formula	symmetry	system	theory	remark	result	lab value
TaRhNiCu	I-4m2	-	HSE	-	wavenumber of the lowest-lying optical phonon at the Brillouin zone centre (negative if imaginary) 143.5 1/cm	-
Li2GaBS4	I-4	-	HSE	-	calculated bandgap 4.04 eV	-
LiAg3	Pm-3m	-	rSCAN	-	E_f -0.12 eV atom⁻¹	-
ordered ZnSe0.5Te0.5	P3m1	-	Stillinger-Weber (force field)	-	wavenumber of the lowest-lying optical phonon at the Brillouin zone centre (negative if imaginary) 30.78 1/cm	-
NaLi2BrI2	I4/mmm	at 4 GPa	HSE	-	calculated bandgap 5.55 eV	-
Li2AlGaS3Se	P1	-	GGA-PBEsol	-	static dielectric constant ε0 7.6	-
wurtzite BeTe	P63mc	at 2 GPa	PET-OMat-S (machine-learned potential)	without LO-TO splitting	ω_max(Γ) 522 1/cm	BeTe (F-43m): highest zone-centre phonon = 461 cm⁻¹ (film, Raman scattering)
Fr3HBr2	P-3m1	-	GGA-PBEsol	-	maximum zone-centre vibrational frequency of the computational cell 520.2 1/cm	-
SnSiP2	Cm	-	HSE06+D3(BJ)	-	calculated bandgap 0.60 eV	-
Hg3STe2	Imm2	-	B1WC	-	cell volume per atom 30.9 Å³/atom	-
SrSbAs	P3m1	-	AM05	-	calculated bandgap 0.00 eV	-
TiTaPtAl5	P4/mmm	-	GGA-PBEsol	-	B0 142 GPa	-